Calculated properties

Formula  Space group  measured  Method  Volume [Å³/atom]
monoclinic Ra₆IrPt₂  No. 12  -  r²SCAN  48
monoclinic BaGa₂O₄  No. 4  -  r²SCAN  16
trigonal PtAuTe₄  No. 164  -  r2SCAN+D4  25
TaW5  Cmmm  -  r²SCAN  16
MgNb6O16  P1  -  r²SCAN  12
orthorhombic Cu₂TiO₃  No. 59  -  r2SCAN+U+rVV10  12
HgAl2Te4  I-4  -  HSEsol  32
BaVO3  P63/mmc  -  PBEsol  13
rhombohedral (NH₄)₂Pb₂BiTe₃F₃  No. 160  -  optB86b-vdW  18
trigonal MgBe₂H₆  No. 162  -  HSE06  7
monoclinic KCaVO₄  No. 14  -  HSE06  18
IrCuAl3  P3m1  -  r²SCAN  15
Cu2ZnTiS4  P-42m  -  HSEsol  19
rhombohedral BiSnSiPS₆  No. 146  -  r²SCAN  26
Pr2NpO4Se  R-3m  -  r2SCAN+U  18
Hg2SiSe4  I41/a  -  r2SCAN+rVV10  30
orthorhombic ordered MnTe₀.₅S₀.₅  No. 31  -  r2SCAN+rVV10  25
orthorhombic MgZnSi  No. 65  -  r²SCAN  22
NiAs-type FeN  -  volume 7.29 Å³/atom (diffraction)  r²SCAN  9
RbNaIn2Te4  P4/mcc  -  r2SCAN+rVV10  33
hexagonal Ag₂PdO₃  No. 185  -  r²SCAN  13
monoclinic CuNiO₂  No. 12  -  r2SCAN+U  10
double perovskite Ba₂InTaO₆  -  -  HSE06  14
hexagonal WOsB₄  No. 187  -  r²SCAN  9